DFT results

Formula, Space group, Method, Remark, E_f [eV atom⁻¹], lab value
Pb2TiSnO6, No. 99, WC, doubtful: it includes the strain energy of another functional's geometry, -1.9, -
AlB5P6, No. 189, PBE+D3(BJ), -, 0.1, -
Bi4P3Cl3, No. 8, LDA, doubtful: it includes the strain energy of another functional's geometry, -0.3, -
Ni3TeO6, No. 146, GGA-PBEsol, not the ground state, -0.8, "formation enthalpy -1265 kJ/mol (powder, 298 K, transpiration vapour pressure)"
CdZn2In2O6, No. 160, GGA-PBE, -, -1.3, -
γ-GaSe, R3m, vdW-DF-C09, -, -0.6, GaSe (phase not stated): formation enthalpy -158.99 kJ/mol (298 K)
Li2BiNbO6, No. 83, GGA-PBEsol, -, -1.8, -
GeSc4Te7, No. 164, r²SCAN, doubtful: it includes the strain energy of another functional's geometry, -1.1, -
ZrCrSb2, No. 164, SevenNet-l3i5 (machine-learned potential), not the ground state, -0.3, -
Ca3ZnO4, No. 123, r²SCAN+rVV10, -, -2.8, -
NiCr2O4, No. 74, GGA-PBE, -, -1.6, "NiCr2O4 (cubic, Fd-3m): formation enthalpy -1375.7 kJ/mol (298 K)"
TiTaSiGe, No. 47, r²SCAN, -, -0.3, -